crystal, symmetry, system, method, remark, result, experimental value
ordered BaZr₀.₅Ti₀.₅O₃, Fm3̄m, "neutral missing O atom (v(O)), 40-atom cell, from the pure elements", r2SCAN, -, formation energy 6.4 eV, -
alpha-PtO₂, P3̄m1, -, PET-OMat-S+D3(BJ) (machine-learned potential), -, volume 12 Å³/atom, -
(111)-oriented beta1-Ni₃Si surface, -, 4.0 Å film, PBE, -, work function 5.0 eV, -
Au₂CaO₄, I4₁/a, -, revPBE, -, formation energy -1.0 eV/atom, -
Ti₂Tl₂AsPSe₁₀, Cm, -, PBEsol, doubtful, hole mass (harmonic mean over directions) 1.216 m_e, -
C49 HfSi2, Cmcm, -, r2SCAN, -, density of states within about 0.2 eV of the Fermi level 0.216 states/eV per atom, -
SnIr₃O₈, P2/m, -, PBEsol, -, density of states within about 0.4 eV of the Fermi level 0.409 states/eV per atom, -
ordered TaW₀.₅Mo₀.₅C₂, Amm2, "neutral missing C atom (v(C)) (next to 2 Mo, 3 Ta and 1 W), 24-atom cell, from the pure elements", PBEsol, -, formation energy 1.4 eV, -
(001)-oriented baddeleyite-type TiO₂ surface, P2₁/c, 9.9 Å film, HSE06, -, ionization energy 8.7 eV, "TiO2 (P42/mnm): ionisation energy 7.57 eV (single crystal, (001) face, UPS work function plus XPS valence-band edge)"
MgSn3O4, Amm2, "sheet, 2 layers", HSE06@PBE, doubtful, electron affinity 3.4 eV, -
(010)-oriented MgSiAs₂ surface, Pna2₁, 8.4 Å film, HSE06@PBE, "doubtful: the step to a band edge, which was taken from another method's bands, may not hold here", calculated band gap 1.9 eV, bulk MgSiAs2 (I-42d): band gap 1.83 eV
Pt₃Se₄Te₂, C2/m, -, PBE, -, shortest distance between two atoms 2.543 Å, -
Cu, -, "neutral single vacancy (v(Cu)), 27-atom cell, from the pure elements", r2SCAN, doubtful: it includes the strain energy of another functional's geometry, formation energy 1.2 eV, "Cu (Fm-3m): vacancy formation energy 1.17 eV (formation entropy assumed 1.5k, dilatometry and X-ray diffraction)"
(001)-oriented VTa₂C₃ surface, Immm, 18.6 Å film, r2SCAN, -, work function 3.9 eV, -
Al₂In, P3̄m1, -, PBE, -, density of states within about 0.4 eV of the Fermi level 0.449 states/eV per atom, -
NbTaO₅, P2₁/m, "O-site F (F(O)) (next to 1 Nb and 1 Ta), 1 in 20", SevenNet-l3i5 (machine-learned potential), -, substitution energy -0.2 eV, -
ordered Ta₀.₅Nb₀.₅P₂, Cm, "neutral Nb antisite on the Ta site (Nb(Ta)), 36-atom cell, from the pure elements", AM05, doubtful: it includes the strain energy of another functional's geometry, formation energy -0.1 eV, -
W2RuIrO8, Cmm2, -, PBEsol, doubtful, density of states within about 0.4 eV of the Fermi level 0.362 states/eV per atom, -
Ge₂SbAlS₅, P3m1, "two-dimensional (2D) nanosheet, 1 layer", HSE06@PBE, doubtful, electron affinity 4.1 eV, -
Hf2Ti3N5, R-3m, "C substituting for N (next to 3 Hf and 3 Ti), 6.67% C", optB88-vdW, -, density of states within about 0.4 eV of the Fermi level 0.371 states/eV per atom, -
ZrN, P6₃/mmc, -, PBEsol, -, volume 12 Å³/atom, ZrN (Fm-3m): volume 11.99 Å³/atom (diffraction)
ZrO2, Pbcn, "neutral O vacancy, 24-atom cell", HSE06@PBE, -, calculated widest gap near the Fermi level 3.713 eV; calculated gap between filled and empty levels 1.994 eV, undoped ZrO2 (phase not stated): band gap 5.8 eV
calcite-type FeBO₃, R3̄c, "Fe-site Mg (Mg(Fe)), 1 in 8", PBEsol, -, net spin moment of the cell 4 μB; largest spin moment on one atom 3.755 μB, -
(110)-oriented thortveitite-type Mg₂As₂O₇ surface, C2/m, 10.2 Å film, HSE06@PBE, "doubtful: the cells may differ in a second way, such as a distortion that only some of them made, so their differences needn't come from the stated change", ionization energy 9.1 eV, -
Co₆Ir, R3̄, -, WC, -, net magnetic moment 1.3 μB/atom, -
CuPt-ordered InAlP2, R3m, -, PET-MAD-S 1.6+D3(BJ) (machine-learned potential), -, formation energy -0.5 eV/atom, -
ordered Zr₀.₅Ti₀.₅HfCN, P4/mmm, "neutral missing C atom (v(C)), 32-atom cell, from the pure elements", PET-MAD-S 1.6 (machine-learned potential), -, formation energy 1.8 eV, -
ordered Sn₀.₅Ge₀.₅STe₀.₇₅Se₀.₂₅, -, two-dimensional (2D) nanosheet, revPBE+D3, doubtful: it includes the strain energy of another functional's geometry, energy of mixing from SnGeS2Se2 and SnGeS2Te2 as such sheets 10.84 meV/atom, -
Fe2SeTe, Pmmn, -, PBEsol, -, formation energy -0.1 eV/atom, -
BaSrTi2O6, R3m, -, PBE, -, volume 13 Å³/atom, -
Ge5Si, P3m1, "Ga substituting for Si, 1 in 4", PBEsol, doubtful: it includes the strain energy of another functional's geometry, substitution energy 0.1 eV, -
(010)-oriented monoclinic TiO surface, -, 8.3 Å film, PBEsol, -, work function 2.8 eV, TiO (phase not stated): work function 4.7 eV (photoemission spectroscopy)